First-principles data

ordered Zr0.5Ti0.5Sn (space group #31)
functional: DFT (r2SCAN)
volume: 22 Å³ per atom

Mg5HgO6 (space group #10)
functional: MACE-MPA-0 (machine-learned potential)
shear modulus (Hill average): 71.72 GPa
Young's modulus (Hill average): 183.7 GPa
Poisson's ratio (Hill average): 0.280
longitudinal speed of sound in a polycrystal: 6.535 km/s
transverse speed of sound in a polycrystal: 3.610 km/s
elastic Debye temperature: 546.7 K

ordered Ta0.5Nb0.5N (space group #5), -3.6% uniaxial strain along [100]
functional: PET-OMat-S (machine-learned potential)
volume: 11 Å³ per atom

MnFe3 (space group #25)
functional: DFT (PBE)
volume: 10 Å³ per atom

Pb2CuTeO6 (space group #87), -1% biaxial strain in the (001) plane
functional: DFT (r2SCAN)
remark: doubtful
electron effective mass: 1.81 electron masses

Fe3Co2Mn (space group #164), +1.5% biaxial strain in the (0001) plane, other dimensions held
functional: revPBE
calculated band gap: 0.0 eV

AuCuSn8 (space group #21), +1% uniaxial strain along [010]
functional: DFT-LDA
density of states within about 0.2 eV of the Fermi level: 0.465 states/eV per atom

ZrSiO4 (space group Cmmm)
functional: DFT-LDA
volume: 10 Å³ per atom
measured: ZrSiO4 (I41/amd): volume 10.88 Å³/atom (diffraction)